DFT results

Within DFT-PBE, cubic silver(I) oxide is found to have a volume of 18.5 Å³ per atom. When it is measured, the volume is 17.98 Å³/atom (diffraction).

Within DFT-PBEsol, Lu2TaNbO8 (Immm) (+2.4% uniaxial strain along [001]) is found to have a volume of 13.0 Å³ per atom.

BiCuSeO (P4/nmm) (at 16 GPa) was studied in PET-OMat-S+D3(BJ) (machine-learned potential), where its volume equals 14.8 Å³ per atom.

In4BP3Sb2 (R3m) was studied in PET-MAD-S 1.6 (machine-learned potential), where its volume equals 26.3 Å³ per atom.

In6Ga6TeS2Se9 (P31m) ((0001) in-plane biaxial strain of +1.2%) was studied in PBE+D3(BJ), where its volume equals 27.5 Å³ per atom.

Within DFT-r2SCAN, YTaO4 (yttrium tantalate) (P-4m2) is found to have a volume of 11.4 Å³ per atom. In experiments on YTaO4 (P2/c), the volume is 12.21 Å³/atom (diffraction).

Within DFT-PBEsol, CdZnTe2 (R3m) is found to have a volume of 30.7 Å³ per atom.

Within DFT-PBE, CsBi2 (Fd-3m) is found to have a volume of 39.7 Å³ per atom.

Within PET-OMat-S (machine-learned potential), Zn5S4Se (I-4m2) ((001) in-plane biaxial strain of -2.4%) is found to have a volume of 20.4 Å³ per atom.

Within DFT-PBEsol, InSbPAs (Pmm2) is found to have a volume of 22.4 Å³ per atom.

K2CuAs (Cmcm) (at 4.5 GPa) was studied in optB88-vdW, where its volume equals 24.1 Å³ per atom.

Within rev-vdW-DF2, Sn3ZnO4 (R3m) (at 1 GPa) is found to have a volume of 16.7 Å³ per atom.